Computed values

MACE-MPA-0 (machine-learned potential) predicts that the yttrium tungsten oxide Y6WO12 [R-3] (under uniaxial strain of +2% in the [0001] direction, other dimensions fixed) has an energy difference ΔE with respect to the unstrained lattice of 4.017 meV per atom and a uniaxial stress (+ tensile, − compressive) of 4.443 GPa.

r2SCAN meta-GGA gives CoIn6 intermetallic [P4/mmm] (-1% [100] uniaxial strain) a volume per atom of 23.0 Å^3/atom.

HSE06 hybrid DFT gives SrRuTeO6 [P312] a calculated Eg of 1.90 eV.

PET-OMat-S (machine-learned potential) predicts that Ag4SiGeS6 [P1] has a lowest optical phonon frequency at Γ (imaginary shown as negative) of 22.88 cm-1.

r2SCAN meta-GGA gives Ta4Os2NiPdSn4 [I-4] (+3% biaxial strain in the (001) plane) a volume per atom of 20.1 Å^3/atom.

DFT-LDA predicts that Ta2VSnSe8 [P3m1] (-2% uniaxial strain along [11-20]) has a density of states N(E) averaged over approximately EF ± 0.4 eV of 0.534 states/eV per atom, a spin polarisation of the electronic states near the Fermi level of 21.22 % and a largest local magnetic moment (spin contribution) of 1.056 Bohr magnetons.

As measured, InSe (P63/mmc) at ambient pressure has a band gap of 1.28 eV. B1WC gives beta-InSe (at a pressure of 2 GPa) a calculated minimum vertical band gap of 1.241 eV.

r2SCAN meta-GGA predicts that the copper tungsten sulfide CuWS4 [P2/c] (at a pressure of 2 GPa) has a maximum distance from Cu to its first-shell neighbors of 2.532 Å and a ΔV/V of -2.912 %.

HSE06 hybrid DFT predicts that Mn2PtPdNi2 [P4/mmm] (at 2 GPa) has a calculated Eg of 0.00 eV.

r2SCAN meta-GGA gives the cobalt platinum silicide CoPtSi2 [P21] a formation enthalpy of -0.35 eV/atom.

DFT (PBEsol) predicts that ordered Sc0.5In0.5N [P3m1] has a volume per atom of 14.5 Å^3/atom.

HSE06 hybrid DFT gives the strontium iron bismuth oxide SrFeBi2O6 [R3] (under uniaxial strain of +3% in the [0001] direction, other dimensions fixed) a net magnetic moment μ of 0.40 μB/atom.

DFT (PBEsol) predicts that Cu7Pb intermetallic [I4/mmm] has a formation enthalpy of 0.14 eV/atom.

HSE06 hybrid DFT gives CaZnCdSO6 [R3] (remark: doubtful: the cells may differ in a second way, such as a distortion that only some of them made, so their differences needn't come from the stated change) a calculated minimum vertical band gap of 3.931 eV.

DFT-LDA gives HfZr2TiTe8 [P2/m] a density of states N(E) averaged over approximately EF ± 0.4 eV of 0.404 states/eV per atom.

DFT (PBEsol) gives Mn2Co3Ni5 [P4/mmm] a crystal density of 9.189 g cm⁻³, a mean nearest-neighbour distance of 2.425 Å, a lattice parameter along the a axis of 2.425 Å, a c-axis length of 17.83 Å and an average Co-site bond length (12 nearest neighbors) of 2.454 Å.